When KCs$_2$AsCl$_6$ (No. 225) is calculated with r2SCAN+rVV10, the atomic volume is 31.6 A^3/atom.
We ran DFT-r2SCAN on InPtRhY (No. 216) and found that its atomic volume is 18.6 A^3/atom.
When CaCu3Ga2Ru2O12 (C2/m) is calculated with DFT-r2SCAN, the atomic volume is 10.0 A^3/atom.
When PaScNaSe$_4$ (No. 74) is calculated with r2SCAN+rVV10, the atomic volume is 28.4 A^3/atom.
When Cr$_2$Rb$_2$O$_7$ (No. 15) is calculated with DFT-r2SCAN, the atomic volume is 17.8 A^3/atom. In experiments on it, the volume is 17.69 Å³/atom (diffraction).
We ran r2SCAN+rVV10 on NaZn2GaBr6 (C2/c) and found that its atomic volume is 29.9 A^3/atom.
We ran DFT-r2SCAN on Zn$_3$PdHf$_2$ (No. 69) and found that its atomic volume is 16.6 A^3/atom.
When Zr2MoB2 (P4/mbm) is calculated with DFT-r2SCAN, the atomic volume is 13.8 A^3/atom.
We ran r2SCAN+rVV10 on PaTlCsBr$_6$ (No. 163) and found that its atomic volume is 40.5 A^3/atom.
We ran DFT-r2SCAN on PdIrV$_2$ (No. 59) and found that its atomic volume is 14.0 A^3/atom.
When AuPd$_3$Sr$_2$ (No. 166) is calculated with DFT-r2SCAN, the atomic volume is 20.8 A^3/atom.
We ran r2SCAN+rVV10 on HgAg$_2$SI$_2$ (No. 36) and found that its atomic volume is 30.6 A^3/atom. In the lab, it shows a volume of 30.60 Å³/atom (diffraction).
We ran DFT-r2SCAN on MgSnP$_2$O$_8$ (No. 12) and found that its atomic volume is 11.4 A^3/atom.
When C10H4Cl2N4S4 (P21/c) is calculated with r2SCAN+rVV10, the atomic volume is 13.7 A^3/atom. In experiments on C10H4Cl2N4S4 (P21/c), the volume is 14.43 Å³/atom (293 K, diffraction).
When BaPt3GeSb (Cmcm) is calculated with DFT-r2SCAN, the atomic volume is 25.0 A^3/atom.
When Y3Zn3Ge2 (Cmcm) is calculated with DFT-r2SCAN, the atomic volume is 21.4 A^3/atom.
When CrLuBa$_2$O$_6$ (No. 225) is calculated with r2SCAN+U, the atomic volume is 13.6 A^3/atom.
When Rh$_2$Ce$_3$ (No. 148) is calculated with DFT-r2SCAN, the atomic volume is 24.7 A^3/atom.
We ran r2SCAN+rVV10 on C$_{20}$H$_{10}$F$_4$I$_2$N$_4$ (No. 2) and found that its atomic volume is 11.7 A^3/atom.
When AlFeCuO$_4$ (No. 91) is calculated with r2SCAN+U, the atomic volume is 9.9 A^3/atom.
When Ir$_2$La$_2$Ca$_3$ (No. 12) is calculated with DFT-r2SCAN, the atomic volume is 30.0 A^3/atom.
When HfPd9Al2 (P4/mmm) is calculated with DFT-r2SCAN, the atomic volume is 14.9 A^3/atom.
We ran DFT-r2SCAN on Zn$_6$Au$_2$Ti (No. 12) and found that its atomic volume is 15.5 A^3/atom.
We ran DFT-r2SCAN on Na$_3$NpO$_6$ (No. 14) and found that its atomic volume is 13.7 A^3/atom.